Simulation summary

Formula & Symmetry & Case & observed & Theory & Remark & Result \\
\hline
ordered GaSe$_{0.5}$S$_{0.5}$ & R3m & - & GaSe0.5S0.5 (alloy, layered hexagonal, P63/mmc): highest zone-centre phonon 340 cm⁻¹ (Raman spectroscopy) & MACE-MPA-0+D3(BJ) (machine-learned potential) & without LO-TO splitting & highest-frequency Γ mode without LO–TO splitting 326 cm⁻¹ \\
Si4CGe3 & Amm2 & +1.6% uniaxial strain along [010] & - & DFT-PBEsol & - & unit-cell edge length a 3.704 Å; unit cell dimension b 7.592 Å; cell parameter along the c axis 10.46 Å; density 3.864 g/cm^3; avg. NN distance r$_{NN}$ 2.172 Å; minimum first-shell coordination distance d$_{min}$ of Si 1.998 Å \\
In6GaAs7 & R3m & +1% biaxial strain in the (0001) plane & - & DFT-PBE & - & strain energy 1.796 meV per atom; mean in-plane normal stress in the tension-positive convention 1.009 GPa \\
Al$_{3}$TiO$_{6}$ & R3 & - & - & DFT-PBEsol & - & formation energy per atom -2.99 eV per atom \\
B$_{2}$O$_{3}$ & R-3c & (0001) in-plane biaxial strain of +1% & - & rev-vdW-DF2 & - & average electron effective mass 0.66 m_e \\
Nb$_{3}$RuO$_{8}$ & R-3 & - & - & DFT-PBEsol & doubtful: the average over energy may be far from the value at the Fermi level itself, and can even change the other way & electronic DOS in a window of about ±0.4 eV centered on the Fermi energy 0.606 states/eV per atom \\
HfTiN2 & P-6m2 & - & - & DFT-PBE & - & mean atomic volume 10.7 Å3/atom \\
ZrAg5Sn2 & Pmm2 & - & - & DFT (r2SCAN) & - & unit-cell edge length a 4.706 Å; unit cell dimension b 5.931 Å; cell parameter along the c axis 5.630 Å; density 9.172 g/cm^3; avg. NN distance r$_{NN}$ 2.929 Å \\
HfNbCN & R3m & -1.5% uniaxial strain along [0001] & - & DFT-PBE & - & avg. transverse strain ε$_{T}$ 0.406 % \\
Mg2SiO4 & Fd-3m & +3.6% shear strain between [001] and [110] & unstrained Mg2SiO4 (Fd-3m): highest zone-centre phonon 834 cm⁻¹ (Raman) & MACE-MPA-0 (machine-learned potential) & without LO-TO splitting & highest-frequency Γ mode without LO–TO splitting 777 cm⁻¹ \\
SiSSe & P3m1 & - & - & PBE+D3(BJ) & - & static k value 13.6 \\
rock-salt GaN & Fm-3m & - & GaN (P63mc): volume 11.52 Å³/atom (diffraction) & DFT (r2SCAN) & - & mean atomic volume 9.4 Å3/atom \\
NbTa$_{3}$S$_{4}$Se$_{4}$ & P3m1 & - & - & DFT (r2SCAN) & doubtful: it includes the strain energy of another functional's geometry & formation energy per atom -1.04 eV per atom \\
Mg3SSeTe & P3m1 & - & - & DFT-PBE & - & average electron effective mass 0.22 m_e \\
HgZn3S4 & P3m1 & +1.12% shear strain between [1-100] and [11-20] & - & HSE06@PBE & - & computed smallest valence-to-conduction band gap at the same k-point 1.714 eV \\
ordered PtGe$_{0.25}$Si$_{0.75}$ & P2$_{1}$/m & at p = 10 GPa & - & DFT-PBE & - & electronic DOS in a window of about ±0.4 eV centered on the Fermi energy 0.167 states/eV per atom \\